DFT results

Calculations on AlCaPt$_2$Si [P4/nmm, No. 129] with r²SCAN yield a volume of 17.9 Å³ per atom.

With r2SCAN+rVV10, we obtain for Hf$_2$PSe$_2$ [R$\bar{3}$m, No. 166] a volume of 21.9 Å³ per atom.

Experimentally, NaZnSb (P4/nmm) has a volume of 24.61 Å³/atom (diffraction). With r²SCAN, we obtain for sodium zinc antimonide [P4/nmm, No. 129] a volume of 24.2 Å³ per atom.

With r²SCAN, we obtain for Mo3Zn2N [P4132] a volume of 12.9 Å³ per atom.